| Formula | Space group | System | Theory | Remark | Volume [A^3/atom] | experimental value |
|---|---|---|---|---|---|---|
| Co1 Fe3 | Cmmm, no. 65 | +0.8% [100] uniaxial strain | MACE-MPA-0 (machine-learned potential) | - | 11.8 | - |
| Ge5 N8 Sn1 | R-3m, no. 166 | - | GGA-PBE | - | 10.8 | - |
| C3 Si2 Ta3 Ti2 | R3m, no. 160 | - | GGA-PBEsol | - | 12.9 | - |
| Ge1 Pt2 Si1 Ti2 | R3m, no. 160 | (11-20) biaxial strain, ε = +1% | GGA-PBEsol | - | 17.1 | - |
| LuAlTa2O8 | P2 | - | GGA-PBE | - | 11.6 | - |
| scheelite hafnium germanate | - | under 20 GPa pressure | r²SCAN | - | 9.6 | HfGeO4 (I41/a) at ambient pressure: volume = 10.34 Å³/atom (diffraction) |
| Na1 O2 Sc1 | I41/amd, no. 141 | under 6 GPa pressure | SevenNet-l3i5 (machine-learned potential) | - | 11.1 | Na1 O2 Sc1 (R-3m) at ambient pressure: volume = 11.77 Å³/atom (diffraction) |
| Au1 Cu9 Ga2 | P3m1, no. 156 | (0001) biaxial strain, ε = +1.6% | GGA-PBE | - | 13.7 | - |
| Ag2In3 | C2/m | - | PET-OMat-S (machine-learned potential) | doubtful: it relaxed to a cell whose proportions differ from the given one's by over 8% | 22.9 | - |
| B2 nickel monoaluminide | Pm-3m, no. 221 | - | MEAM (force field) | - | 11.9 | volume = 11.96 Å³/atom (diffraction) |
| Al1 Co1 N2 Ti4 | P-6m2, no. 187 | under 3 GPa pressure | GGA-PBEsol | - | 11.9 | - |
| WC (tungsten carbide) | Cmcm, no. 63 | - | GGA-PBEsol | - | 11.0 | WC (P-6m2): volume = 10.38 Å³/atom (300 K, diffraction) |
| Nb1 Si2 W1 | Pmmm, no. 47 | under 3 GPa pressure | r2SCAN+rVV10 | - | 14.7 | - |
| Mg1 O6 Zn5 | Cm, no. 8 | (001) biaxial strain, ε = -0.8% | LDA | - | 11.5 | - |
| monoclinic silver(II) oxide | - | - | GGA-PBEsol | - | 13.3 | volume = 13.25 Å³/atom (diffraction) |
| Ge1 Pb2 Si1 | R3m, no. 160 | - | GGA-PBE | - | 29.2 | - |
| LuYHg6 | R-3m | - | MACE-MPA-0 (machine-learned potential) | - | 23.4 | - |
| In1 N3 Sc1 Y1 | P-3m1, no. 164 | (0001) biaxial strain, ε = +0.75% | GGA-PBE | - | 13.2 | - |
| Se4 Sn1 Zr1 | Imma, no. 74 | (100) biaxial strain, ε = +2% | GGA-PBE | - | 28.5 | - |
| Si1 Yb1 | Cmcm, no. 63 | - | GGA-PBEsol | - | 22.3 | - |
| Ni5 Th1 | P6/mmm, no. 191 | (0001) biaxial strain, ε = +1.5% | GGA-PBEsol | - | 13.7 | unstrained Ni5 Th1 (P6/mmm): volume = 14.02 Å³/atom (diffraction) |
| As1 Ca2 H1 | P-6m2, no. 187 | under 6 GPa pressure | PET-MAD-S 1.6 (machine-learned potential) | - | 25.0 | - |
| Ba2 Mn3 O10 Sr2 | I4/mmm, no. 139 | - | PBE+U | - | 13.1 | - |
| Al2 As1 Ga1 Sb2 | P3m1, no. 156 | - | PET-OMat-S (machine-learned potential) | - | 27.8 | - |